r²SCAN predicts that L12 Fe3Pt (+4.5% [110] uniaxial strain) has a total magnetic moment per atom of 2.32 μB per atom. In experiments on unstrained Fe3Pt (Cu3Au type, Pm-3m), the saturation moment per atom is 2.24 μB (0 K, ordered state).
HSE12 predicts that PdSe2 (Fd-3m) has a theoretical E_gap of 0.55 eV. In experiments on PdSe2 (Pbca), the band gap is 0.4 eV (powder, resistivity).